Simulation summary

## MnP-type NiGe, ε_biax = -1% in the (001) plane
WC results
density of states N(E) averaged over approximately EF ± 0.2 eV: 0.314 states/eV per atom

## ZrTaTi2Ge2Si6 in C2
SCAN results
remark: doubtful: it includes the strain energy of another functional's geometry
formation energy: -0.46 eV/atom

## NaVO2 in R-3m, +3% biaxial strain in the (001) plane, other dimensions held
r2SCAN results
remark: not the ground state
maximum local spin moment: 1.859 μB
measured: unstrained NaVO2 (C2/m): ordered moment 0.98 μB (powder, for V)

## AlGaZnO₄ in Imma, orthorhombic, ε_biax = +4.5% in the (100) plane
PBE0@PBE results
computed bandgap: 4.95 eV

## Zr₃TiO₈ in I4/mmm, tetragonal
PET-MAD-S 1.6+D3(BJ) (machine-learned potential) results
mean atomic volume: 10.4 Å^3/atom

## Tl8C4Te2SeS in R3m
r2SCAN results
mean atomic volume: 25.7 Å^3/atom

## Sr2SeSO6 in Pm
PBEsol results
theoretical density: 4.375 g/cm3
nearest-neighbor distance averaged over all atoms: 1.823 angstrom
a-axis length: 4.421 angstrom
cell length b: 5.352 angstrom
lattice constant c: 6.404 angstrom
angle β between the conventional lattice vectors a and c: 106.8 degrees

## WVMo2Te8 in P3m1
r2SCAN results
remark: doubtful: it includes the strain energy of another functional's geometry
formation energy: -0.27 eV/atom

## ReK₂F₄Cl₂ in P4/mmm, tetragonal
PBE results
mean atomic volume: 22.4 Å^3/atom

## CdSnPBi in R3m, rhombohedral, using the CdSnPSb cell parameters
PBEsol results
nearest-neighbor distance averaged over all atoms: 2.592 angstrom
average of the 4 shortest interatomic distances from the Bi site: 2.910 angstrom

## TaRuPb₂O₆ in P4/mmm, tetragonal, under uniaxial strain of +1% in the [001] direction
PBEsol results
a-axis length: 3.994 angstrom
lattice constant c: 8.037 angstrom
theoretical density: 10.26 g/cm3
nearest-neighbor distance averaged over all atoms: 2.125 angstrom
shortest O nearest-neighbour distance: 1.979 angstrom
maximum distance from O to its first-shell neighbors: 2.039 angstrom

## InNaO₂ in R3̄m, rhombohedral, ε_biax = +1.6% in the (0001) plane
revPBE+D3 results
electron effective mass: 0.27 m₀

## Se in P3₁21, trigonal, under uniaxial strain of -1% in the [0001] direction
PBE+D3(BJ) results
E_strained − E_unstrained: 0.491 meV/atom
stress along the uniaxial loading direction (positive for tension): -0.670 GPa

## MgCdTe2 in P3m1, -1.5% biaxial strain in the (0001) plane
WC results
computed minimum direct energy gap: 1.291 eV

## Cu₂AgCo in Pmm2, orthorhombic
AM05 results
magnetic moment per atom: 0.37 μB/atom

## GdAuIn in P-62m
PBE results
remark: doubtful
density of states N(E) averaged over approximately EF ± 0.2 eV: 0.505 states/eV per atom
spin polarization near EF: -25.20 %

## PtCu2 in C2/m, +3% biaxial strain in the (001) plane
PBEsol results
density of states N(E) averaged over approximately EF ± 0.2 eV: 0.451 states/eV per atom

## Sr2ZrNbO6 in P4/mmm
SevenNet-0 (machine-learned potential) results
lowest Γ-point phonon frequency excluding acoustic modes (imaginary reported as negative): -38.48 cm^-1

## BAs in F-43m, on the lattice of BP
LDA results
mean high-frequency relative permittivity: 9.198
mean long-wavelength refractive index: 3.033
refractive index difference ne − no: 0.000
measured: unstrained BAs (zincblende, F-43m): refractive index 3.04 (at 908 nm)

## Nb₂FeNaO₆ in P4/mmm, tetragonal, P = 10 GPa
PBE results
density of states N(E) averaged over approximately EF ± 0.2 eV: 0.568 states/eV per atom
spin polarization near EF: -74.04 %
maximum local spin moment: 3.237 μB

## AlGaSc₂O₆ in Cm, monoclinic
r2SCAN results
electron effective mass: 0.67 m₀

## MnCu₂GeO₄ in Pc, monoclinic
r2SCAN results
maximum local spin moment: 4.460 μB

## AlCuNi in I4̄m2, tetragonal
EAM (force field) results
remark: doubtful
mean atomic volume: 15.5 Å^3/atom

## CsAgO in Cmcm
PBEsol results
bulk modulus: 22 GPa